Crystal  Symmetry  System  Theory  Remark  Result  experiment
ordered Hf0.5Zr0.5O2  Cmmm  at a pressure of 9 GPa  HSE06  -  calculated minimum vertical band gap 5.342 eV  -
NaAlH4  Cmcm  -  HSE06  -  calculated minimum vertical band gap 6.189 eV  -
Rb2InBiIBr5  P1  constrained to the K2InBiIBr5 lattice  r2SCAN  -  calculated minimum vertical band gap 1.329 eV  -
Ag2HgSnS4  I-42m  -1% uniaxial strain parallel to [001]  r²SCAN+SOC  -  calculated minimum vertical band gap 0.258 eV  unstrained Ag2HgSnS4 (wurtzite-stannite, Pmn21): band gap = 1.32 eV
B5PAsSb3  R3m  (10-10) biaxial strain, ε = +1.5%  HSE06  -  calculated minimum vertical band gap 1.649 eV; strain energy per atom 6.683 meV per atom; half-trace of the in-plane stress tensor (compression negative) 4.420 GPa  -
ordered BaTi0.5Zr0.5O3  Amm2  -  DD-PBE0  -  calculated minimum vertical band gap 4.961 eV  -
delafossite AgInO2  R-3m  -  GW (G₀W₀@r²SCAN)  -  calculated minimum vertical band gap 2.522 eV  smallest direct gap = 3.0 eV (3-layer polytype, powder, diffuse reflectance)
La2O3  R-3c  -  DSH  -  calculated minimum vertical band gap 6.549 eV  La2O3 (C-form, Ia-3): optical gap = 5.6 eV (film, onset of strong absorption, UV absorption edge)
Ge4SF6  R3  at a pressure of 4.5 GPa  HSE06+D3(BJ)  -  calculated minimum vertical band gap 4.042 eV  -
Cu2S  C2/m  -  HSE06+D3(BJ)  -  calculated minimum vertical band gap 0.645 eV  Cu2S (monoclinic low chalcocite, P21/c): smallest direct gap = 1.28 eV (nanostructure, film, UV-visible reflectance)
InAl2P2As  I-4m2  uniaxially strained by -3.6% along [110], zero transverse strain  HSE06  -  calculated minimum vertical band gap 2.425 eV  -
NaGaO2  R-3m  (0001) biaxial strain, ε = +1%  r2SCAN  -  calculated minimum vertical band gap 4.116 eV  -
ScTaO4  I41md  constrained to the IrTaO4 lattice  HSE06  -  calculated minimum vertical band gap 5.038 eV  -
CaHgF4  P4/mmm  -  LDA  -  calculated minimum vertical band gap 2.302 eV  -
NaPSe2  R3m  -  HSE06  -  calculated minimum vertical band gap 1.443 eV; hole effective mass (harmonic mean over directions) 0.557 m0  -
wurtzite MgTe  P63mc  (0001) biaxial strain, ε = -1.5%  PBEsol  -  calculated minimum vertical band gap 2.387 eV  unstrained MgTe (β, wurtzite, P63mc): band gap = 3.49 eV (direct)
AgTaF6  P42/mcm  -  BLYP  -  calculated minimum vertical band gap 3.490 eV  -
CdP2  Pna21  -1.2% biaxial strain in the (001) plane  M05-2X  -  calculated minimum vertical band gap 4.287 eV  unstrained CdP2 (P43212): band gap = 2.02 eV (single crystal, 293 K)
Tl2PdO2  Cmc21  -  HSE06  doubtful: it relaxed to a cell whose proportions differ from the given one's by over 8%  calculated minimum vertical band gap 1.607 eV; hole effective mass (harmonic mean over directions) 0.684 m0  -
Ag2N2C2SO  Pm  -  r²SCAN+D3(BJ)  -  calculated minimum vertical band gap 2.695 eV  -
MgCd2BeSe4  Pm  -  DD-RSH-CAM  -  calculated minimum vertical band gap 2.802 eV  -
rutile GeO2  P42/mnm  -0.8% uniaxial strain along [001]  revPBE0  -  calculated minimum vertical band gap 4.572 eV  unstrained GeO2 (rutile, P42/mnm): band gap = 4.68 eV
BaBi  P-62m  -  M05-2X  -  calculated minimum vertical band gap 3.175 eV  -
ordered GaP0.2As0.8  I-4m2  -  HSEsol  -  calculated minimum vertical band gap 1.511 eV  GaP0.2As0.8 (alloy, F-43m): band gap = 1.67 eV (polycrystal, 1e+17 carriers per cm³, 300 K, direct, electroreflectance)
BeCd3Se2Te2  Cmm2  -  r2SCAN  -  calculated minimum vertical band gap 1.361 eV  -
BeHg2Te3  P3m1  -  GW (G₀W₀@HSE06)  -  calculated minimum vertical band gap 0.797 eV  -
MgB2C2  Pnnm  +3.6% shear strain between [010] and [001]  r2SCAN  -  calculated minimum vertical band gap 2.055 eV  -
Mg2ZnO3  Immm  -  evGW0@r²SCAN  -  calculated minimum vertical band gap 6.147 eV  -
KNa2CuO2  I4/mmm  -  r2SCAN  -  calculated minimum vertical band gap 2.559 eV  -
Mg2SiO4  P-3m1  (0001) biaxial strain, ε = +2%  PBEsol  -  calculated minimum vertical band gap 4.499 eV  unstrained Mg2SiO4 (forsterite, Pnma): band gap = 8.4 eV (single crystal)
cuprite (Cu2O)  -  +3% uniaxial strain parallel to [110]  mBJ  -  calculated minimum vertical band gap 0.782 eV  unstrained Cu2O (Pn-3m): band gap = 2.17 eV (0 K, direct)
rock-salt NaBr  Fm-3m  at a pressure of 6 GPa  LDA  -  calculated minimum vertical band gap 4.653 eV  NaBr (NaCl structure, Fm-3m) at ambient pressure: band gap = 7.5 eV (approximate value)